1. hafnium nickel germanide (HfNiGe2) (No. 26), +1.5% (001) biaxial strain: DFT-PBE longest distance from Ni to its first shell of neighbours 2.554 Å, strain normal to the (001) plane -1.515 %
2. HfNbSi2C4 (No. 156), uniaxially strained by +0.75% along [0001]: PET-MAD-S 1.6 (machine-learned potential) energy relative to the unstrained cell 0.443 meV/atom, uniaxial stress, positive in tension 1.562 GPa
3. ordered Ge0.75Si0.25O2 (No. 5), +1.6% (010) biaxial strain: HSE06@PBE theoretical smallest direct gap 5.476 eV
4. orthorhombic zinc germanium nitride (No. 33): PET-MAD-S 1.6+D3(BJ) (machine-learned potential) volume 11 Å³ per atom; vs experiment: volume = 11.40 Å³/atom (diffraction)
5. sphalerite (zinc sulfide), -1.5% (110) biaxial strain: DFT-PBEsol lowest optical phonon at the zone centre (negative if imaginary) 287.2 cm⁻¹, mean electronic relative permittivity 6.065, long-wavelength refractive index (mean over directions) 2.463; vs experiment: unstrained ZnS (zincblende, F-43m): electronic permittivity = 5; unstrained ZnS (β, F-43m): refractive index = 2.4
6. GeSi5C5Sn (P3): DFT-PBE lattice constant a 5.709 Å, lattice constant c 5.451 Å, density 4.229 g/cm³, mean distance to the nearest neighbour 1.974 Å
7. In5AlP6 (P-4m2): LAK theoretical smallest direct gap 1.733 eV
8. TiGeO4 (No. 65), using the SiGeO4 cell parameters: DFT-PBEsol lowest optical phonon at the zone centre (negative if imaginary) -127.1 cm⁻¹, mean electronic relative permittivity 5.583, long-wavelength refractive index (mean over directions) 2.363
9. Mg3Zn2O5 (R-3m): DFT-PBE hole mass (harmonic mean over directions) 1.205 m_e
10. Ga3As2Sb (No. 156), -1% (0001) biaxial strain: DFT-PBE energy relative to the unstrained cell 2.210 meV/atom, mean in-plane stress, positive in tension -1.291 GPa
11. CrNiCl3Br3 (No. 146): rev-vdW-DF2 volume 23 Å³ per atom
12. Mg2ZrSnO6 (P4/mmm): DFT-PBE formation energy -2.0 eV per atom
13. ordered AlSb0.25As0.75 (No. 215): rSCAN bulk modulus 70 GPa
14. RuNb2WC4 (Pmm2): revPBE (remark: doubtful: it includes the strain energy of another functional's geometry) formation energy -0.1 eV per atom
15. calcium strontium titanium oxide (CaSrTi2O6) (No. 123): RPBE (remark: doubtful) hole mass (harmonic mean over directions) 1.184 m_e
16. Ti3Se2O4 (No. 5): DFT-PBE density 2.667 g/cm³, mean distance to the nearest neighbour 1.943 Å, lattice constant a 5.914 Å, lattice constant b 11.40 Å, lattice constant c 6.768 Å, β of the conventional cell 94.11 °